1. Ba2ZnMg in #44: r2SCAN meta-GGA mass density 4.164 g/cm^3, mean nearest-neighbour (NN) spacing 3.177 Å, lattice constant a 4.014 Å, lattice parameter b 6.013 Å, c lattice constant 12.04 Å, ⟨d⟩ from the Mg site to its 2 NNs 2.783 Å
2. R-Nb2O5 in C2/m, +2% biaxial strain in the (010) plane: MACE-MPA-0+D3(BJ) (machine-learned potential) V/N 14.8 Å³ per atom; vs experiment: unstrained Nb2O5 (C2/m): volume 14.64 Å³/atom (diffraction)
3. C5H5ClIAs in #11: HLE16 (remark: doubtful) hole effective mass m_h* harmonically averaged over directions 4.075 m0
4. NaGaO2 (sodium gallate) in #166: HSE06 hybrid DFT mass density 4.222 g/cm^3, mean nearest-neighbour (NN) spacing 2.036 Å, lattice constant a 3.020 Å, c lattice constant 18.63 Å, ⟨d⟩ from the Na site to its 2 NNs 2.088 Å; vs experiment: NaGaO2 (β-NaFeO2 type, Pna21): density 3.91 g/cm³
5. GaBiTe2 in #166: MACE-MPA-0 (machine-learned potential) elastic stiffness c44 28.95 GPa, Hill-averaged Poisson ratio 0.263, polycrystalline longitudinal elastic wave velocity v_l 2.759 km/s, shear sound speed (polycrystalline) 1.565 km/s, Debye temperature derived from elastic moduli 162.9 K
6. Ba4SrO5 in #87: DFT (PBEsol) total (electronic + ionic) dielectric constant 89.5
7. CdMgS2 in I-42d: WC effective mass of electrons 0.20 m0
8. V2MoS2Se4 in #156: r2SCAN+rVV10 lattice constant a 3.272 Å, c lattice constant 19.67 Å, mass density 5.261 g/cm^3, mean nearest-neighbour (NN) spacing 2.460 Å